Rb₂Zn₂Te₃ in C2/m, No. 12; r2SCAN+rVV10; 4p-projected electron count per Rb site in the occupied bands: 6.0; band center ε_4p − E_VBM of occupied Rb states: -11.66 eV; 3d-projected electron count per Zn site in the occupied bands: 10; band center ε_3d − E_VBM of occupied Zn states: -7.53 eV; 5s-projected electron count per Te site in the occupied bands: 1.9; band center ε_5s − E_VBM of occupied Te states: -11.07 eV
Au₅In in Cmmm, No. 65; DFT (r2SCAN); minimum Au–Au interatomic distance: 2.90 Å; Au–In nearest-neighbor distance: 2.92 Å
beta-ZnP₂; r2SCAN shifted to the HSE06 gap; refractive index n for 589 nm light polarised at 7° to the c axis: 3.08; refractive index n along [010] at λ = 589 nm: 3.17; refractive index at 589 nm for light polarized almost perpendicular to the bc plane: 3.23 [measured: ZnP2 (P41212): refractive index 3.28 (single crystal, at 632.8 nm, in the basal plane, 293 K)]
LaNiF₅ in C2/c, No. 15; r2SCAN+U; hole mass 5° off the a-axis: 22 m0; hole effective mass along the b axis: 47 m0
SrMgPt2Ge2 in P-3m1; DFT (r2SCAN); formation energy: -0.8 eV per atom
In4Se3S in Pmn21; r2SCAN+rVV10 (remark: elastically unstable); stiffness matrix element C11: 48.0 GPa; stiffness matrix element C12: 7.2 GPa; stiffness matrix element C13: 4.5 GPa; stiffness matrix element C22: 21.8 GPa; stiffness matrix element C23: 2.7 GPa; stiffness matrix element C33: 39.3 GPa
Ti2ZnGa3 in Cmmm; DFT (r2SCAN); imaginary dielectric function ε2 (interband only) at 3 eV: 17; imaginary dielectric function ε2 (interband only) at 5 eV: 16
Y₃Ru₃Ga₈ in Immm, No. 71; DFT (r2SCAN); mean Bader effective charge QB of Y: 1.66 e; mean Bader effective charge QB of Ru: -0.92 e; mean Bader effective charge QB of Ga: -0.28 e